First-principles data

crystal & space group & system & expt. & functional & remark & result \\
\hline
orthorhombic Cs₂MgI₃Br & Immm & - & - & r2SCAN & - & formation energy -1.78 eV per atom \\
YMg5Pd3Zn3 & Imm2 & - & - & vdW-DF-cx & - & theoretical bandgap 0.00 eV \\
trigonal Mg₂ZrN₂ & P3̄m1 & - & - & HSE06 & - & lowest zone-centre optic mode frequency (negative when imaginary) 167.3 1/cm \\
Zr3SSe5 & P3m1 & - & - & HSE06+D3(BJ) & - & theoretical lowest direct band-gap energy E_dir 1.480 eV \\
trigonal Mg₂Zn₄Se₃Te₃ & P3m1 & - & - & PET-OMAD-S (machine-learned potential) & - & V/N 26.6 Å3/atom \\
tetragonal Ru₂NiPdP₂ & P4̄m2 & - & - & BEEF-vdW & - & V/N 14.0 Å3/atom \\
SrSi2-type BaSi₂ & - & - & BaSi2 (Pnma): smallest direct gap 1.39 eV (film, 500 nm, 295 K, direct absorption edge from photocurrent spectrum) & r2SCAN & - & theoretical lowest direct band-gap energy E_dir 0.181 eV \\
rhombohedral ordered In₀.₆Ga₀.₄P₀.₈Sb₀.₂ & R3m & +1.6% biaxial strain in the (0001) plane & - & r²SCAN+D4 & - & total energy per atom referenced to zero strain 5.393 meV per atom; average in-plane normal stress (+ tensile, − compressive) 2.111 GPa \\
tetragonal YAgZnAl₂ & I4mm & on the lattice of YCuZnAl2 & - & M11-L & - & density of states N(E) averaged over approximately EF ± 0.2 eV 0.357 states/eV per atom \\
cubic BaScO₃ & Pm3̄m & - & - & PBEsol & - & V/N 14.2 Å3/atom \\
orthorhombic YHfAg₄ & Cmmm & - & - & PET-OMat-S (machine-learned potential) & - & formation energy -0.16 eV per atom \\
orthorhombic ordered YSc₀.₅In₀.₅N₂ & Cmmm & - & - & PBEsol & - & lowest zone-centre optic mode frequency (negative when imaginary) 87.37 1/cm \\
cubic TaTiW₂ & Fm3̄m & - & - & PBEsol & - & V/N 16.0 Å3/atom \\
half-Heusler HfPtGe & - & - & - & LDA & without LO-TO splitting & highest phonon wavenumber at q = 0 (without LO–TO splitting) 187 1/cm \\
Zr2Ru & I4/mmm & - & - & vdW-DF3-opt1 & - & formation energy -0.43 eV per atom \\
Ca3Y & Pm-3m & - & - & SCAN & - & density of states N(E) averaged over approximately EF ± 0.2 eV 1.404 states/eV per atom; avg. Fermi velocity vF 2.895 10⁵ m/s \\
hexagonal YTiNi₄Ga₂ & P6̄m2 & - & - & PBEsol & - & density of states N(E) averaged over approximately EF ± 0.2 eV 0.740 states/eV per atom; GH 51.14 GPa; E_Hill 136.2 GPa; elastic constant C11 238.6 GPa; elastic constant C12 114.6 GPa; elastic constant C13 83.95 GPa \\
monoclinic Ta₆C₅ & C2/m & - & - & MACE-MPA-0 (machine-learned potential) & - & formation energy -0.68 eV per atom \\
hexagonal Ti₄AuAsC₂ & P6̄m2 & on the lattice of Ti4AuAsN2 & - & r2SCAN & - & phonon contribution to the basal-plane electrical resistivity at room temperature 45.91 μΩ-cm; c-axis electron-phonon resistivity at room temperature 95.75 μΩ-cm; EPC constant λ 0.930; electronic MFP λe (T = 300 K) 3.171 nm \\
TiGe & P-6m2 & - & - & HSE06 & - & V/N 21.7 Å3/atom \\
tetragonal TiPtPd₂ & P4/mmm & - & - & HSE06 & without LO-TO splitting & highest phonon wavenumber at q = 0 (without LO–TO splitting) 218 1/cm \\
rhombohedral In₂Al₂As₃Bi & R3m & - & - & HSE06 & - & density of states N(E) averaged over approximately EF ± 0.2 eV 0.037 states/eV per atom \\
tetragonal Ga₆P₂As₃Sb & P4̄m2 & - & - & r²SCAN+D3(BJ)-ATM+SOC & - & V/N 22.6 Å3/atom \\
Sr2AuSi & Amm2 & - & - & PBEsol & - & lowest zone-centre optic mode frequency (negative when imaginary) 61.67 1/cm; EPC constant λ 0.297; electronic MFP λe (T = 300 K) 6.944 nm \\
rhombohedral NaRhF₆ & R3̄ & - & - & r2SCAN & doubtful: two programs disagree under PBEsol & V/N 14.0 Å3/atom \\
rhombohedral ScY₂Ga₂N₅ & R3m & on the lattice of ScIn2Ga2N5 & - & MN12-SX & - & theoretical bandgap 2.75 eV \\
hexagonal Ti₂Al & P6₃/mmc & - & - & HSE06 & without LO-TO splitting & highest phonon wavenumber at q = 0 (without LO–TO splitting) 369 1/cm \\
tetragonal BaAuZn₂Si & I4mm & - & - & PET-OMat-S (machine-learned potential) & - & formation energy -0.40 eV per atom \\
YAu2Ge2 & I4/mmm & at 9 GPa & - & r2SCAN & - & V/N 18.4 Å3/atom \\
monoclinic SnPt₂S₂Se₄ & Cm & - & - & BEEF-vdW & doubtful: it relaxed to a cell whose proportions differ from the given one's by over 8% & formation energy -0.38 eV per atom \\
cubic PO₂ & Im3̄ & - & - & RS-DDH & - & theoretical bandgap 6.38 eV \\
hexagonal KSrCO₃F & P6̄m2 & -1% biaxial strain in the (0001) plane & unstrained KSrCO3F (P-6m2): volume 16.07 Å³/atom (293 K, diffraction) & r2SCAN & - & V/N 15.8 Å3/atom \\